PBEsol predicts that Au2Si in #194 has a volumetric mass density of 13.81 g/cm³, a nearest-neighbor distance averaged over all atoms of 2.698 Å, a lattice parameter along the a axis of 4.457 Å, a lattice parameter c of 5.897 Å and an average Si-site bond length (11 nearest neighbors) of 2.856 Å. GFN1-xTB (tight binding) gives α-Ti in P63/mmc (+1.5% uniaxial strain along [11-20]) a strain energy per atom of 2.446 meV atom⁻¹ and a σ_uniaxial (tensile > 0) of 2.375 GPa. LDA gives PtZrS4 in #10 (remark: doubtful: it includes the strain energy of another functional's geometry) a formation energy from the elements of -1.0 eV per atom. MS2 predicts that ordered In0.2Sc0.6Al0.2N in #8 has a hole effective mass (harmonic mean over directions) of 0.602 m_0. PBEsol gives PbSi3C4 in P3m1 (+1.5% uniaxial strain along [11-20], other dimensions held) a theoretical band-gap energy of 0.2 eV. PET-OMAD-S (machine-learned potential) predicts that ScInAlN3 in P3m1 (P3m1 order with 25% unlike pairs) has a volume of 11 Å³/atom. HSE06@PBE gives an isolated sheet of ZnSnTe2 (biaxially strained in plane by +1.5%) (remark: doubtful) an electron affinity χ of 4.3 eV. PET-OMAD-S (machine-learned potential) gives scandium phosphate in #82 a volume of 22 Å³/atom. When ScPO4 (I41/amd) is measured, the volume is 10.43 Å³/atom (diffraction). rev-vdW-DF2 gives ordered Sn0.75Ge0.25Se2 in #10 a volume of 25 Å³/atom. TPSS gives ordered PtS0.75Se1.25 in #156 (remark: doubtful: the gap is so narrow that the bands may be crossed or inverted) a theoretical band-gap energy of 0.1 eV. HSE06@PBE gives a sheet of Na2H6SnSe6 an electron affinity χ of 3.2 eV. LDA predicts that praseodymium oxychloride in #129 (biaxial ε∥ = -1.5%, (001) plane) has a density of states within about 0.2 eV of the Fermi energy of 3.285 states/eV per atom, a DOS spin polarization near EF of 100 %, a maximum site-projected spin moment of 1.895 μ_B, a strain energy per atom of 3.093 meV atom⁻¹ and an avg. in-plane stress (+ = tension) of -2.311 GPa. MACE-MPA-0 (machine-learned potential) gives NbTa2CN2 in #6 (remark: without LO-TO splitting) a highest-frequency Γ mode without LO–TO splitting of 566 1/cm. rVV10 predicts that CsRbLi4Br6 in C2/m has a hole effective mass (harmonic mean over directions) of 0.934 m_0. r2SCAN gives VNa3P2Cl2 in #42 (remark: doubtful) a me* of 3.45 m_0. revPBE gives In2TeP in #40 a density of states within about 0.4 eV of the Fermi energy of 0.253 states/eV per atom. PBE gives PbAg2Ba in #166 (-1% [0001] uniaxial strain) a volume of 31 Å³/atom. GFN1-xTB (tight binding) predicts that ordered Si0.5Ge0.5 in #187 (biaxial ε∥ = -1%, (10-10) plane) has a strain energy per atom of 2.201 meV atom⁻¹ and an avg. in-plane stress (+ = tension) of -1.531 GPa. LAK predicts that Sr2HfTiO6 in I4/m (remark: doubtful) has a hole effective mass (harmonic mean over directions) of 1.905 m_0. GW (G₀W₀@PBE) gives AlGaO3 in #160 a theoretical direct band gap of 3.872 eV. In the lab, AlGaO3 (alloy, R-3c) shows a band gap of 6.45 eV (film, XPS energy-loss onset). PET-OMat-S (machine-learned potential) predicts that ScBP2 in #164 has a formation energy from the elements of -0.4 eV per atom. PBE gives WMo2N3 in C2/m a volume of 10 Å³/atom. PET-OMAD-S (machine-learned potential) gives PbLi2PAs in #99 a C44 of 6.17 GPa. MACE-MPA-0 (machine-learned potential) predicts that Nb2SrLi2O7 in #139 (biaxial ε∥ = -3%, (001) plane) has a volume of 12 Å³/atom. When unstrained Nb2SrLi2O7 (I4/mmm) is measured, the volume is 11.76 Å³/atom (diffraction). PBEsol gives C14 Laves phase Li2Ca in #194 (keeping the CaMg2 lattice) a nearest-neighbor distance averaged over all atoms of 3.223 Å and an average Li-site bond length (6 nearest neighbors) of 3.087 Å. PBEsol predicts that MnKSb in #129 has an aggregate shear-wave velocity VS of 1.944 km s⁻¹ and a Debye temperature (elastic) of 212.3 K. SCAN gives bcc tungsten a C44 of 146.3 GPa, an isotropic Poisson ratio (VRH) of 0.292, a longitudinal sound speed in the polycrystalline material of 5.266 km s⁻¹, an aggregate shear-wave velocity VS of 2.853 km s⁻¹ and a Debye temperature (elastic) of 378.7 K. In experiments on W (Im-3m), the C44 is 151.4 GPa (cubic, single crystal, 293 K), the Poisson's ratio is 0.28 (bcc), the longitudinal speed of sound is 5.41 km/s (bulk (plate) velocity, drawn), the transverse speed of sound is 2887 m/s (293 K) and the Debye temperature is 400 K (bcc). PBE gives ordered Mg0.5Zn0.5O in #115 (biaxial ε∥ = +1%, (001) plane) a frequency of the lowest Γ-point optical mode (negative values denote imaginary frequencies) of 186.1 1/cm and an ε∞ (isotropic average) of 3.780. PBEsol predicts that cubic barium zirconate (remark: doubtful) has a hole effective mass (harmonic mean over directions) of 1.166 m_0. PBEsol gives ordered NiZnSb0.5As0.5 in #99 (-1% [001] uniaxial strain) a density of states within about 0.2 eV of the Fermi energy of 0.402 states/eV per atom, a strain energy per atom of 0.480 meV atom⁻¹ and a σ_uniaxial (tensile > 0) of -1.389 GPa. PBEsol gives tetragonal perovskite strontium hafnate a formation energy from the elements of -3.5 eV per atom. Experiment gives SrHfO3 (Pnma) a formation enthalpy of -426.26 kcal/mol (298 K). LDA gives AlGa2YAs4 in #6 a hole effective mass (harmonic mean over directions) of 0.707 m_0.